Computed values

At the r2SCAN-L level, tetragonal TiPt8 (space group I4/mmm, #139) shows a volume per atom of 16 A^3/atom. Experiment gives it a volume of 14.96 Å³/atom (diffraction).

At the DFT (LDA) level, rhombohedral Li2SiTeO6 (space group R3, #146) shows a volume per atom of 10 A^3/atom.

At the DFT-r2SCAN level, tetragonal Fe5CoPd2Ni2 (space group P4/mmm, #123) (-1% (001) biaxial strain) shows a volume per atom of 12 A^3/atom.

According to PET-OMAD-S (machine-learned potential), Nb7Ni6 (space group R-3m) has a volume per atom of 14 A^3/atom.

At the PET-OMat-S (machine-learned potential) level, orthorhombic Cs2RbTaS2Se2 (space group Ccc2, #37) shows a volume per atom of 39 A^3/atom.

According to DFT-r2SCAN, rhombohedral SrTiH4 (space group R-3m, #166) (external pressure of 6 GPa) has a volume per atom of 10 A^3/atom.

According to PET-OMat-S (machine-learned potential), orthorhombic ordered Mg0.5Zn0.5LaIn (space group Cmcm, #63) has a volume per atom of 28 A^3/atom.

According to DFT-PBEsol, Mn2ReAl5 (space group Amm2) has a volume per atom of 14 A^3/atom.